DFT results

Task: estimate the r²SCAN+rVV10 result for Cu1 Rb3 Te2 [R-3c].
Answer: average volume per atom 44.4 Å3/atom

Task: estimate the r²SCAN+U result for Cl2 Ni3 O10 Se4 [C2/m].
Answer: average volume per atom 14.6 Å3/atom

Q: What does HSE06+D3 give for ilmenite CdTiO3 [R-3]?
A: The average volume per atom is 11.5 Å3/atom.
Experiment gives it a volume of 11.85 Å³/atom (diffraction).

Q: What does r²SCAN+U give for F5 Mn3 O1 [C2/m]?
A: The average volume per atom is 12.5 Å3/atom.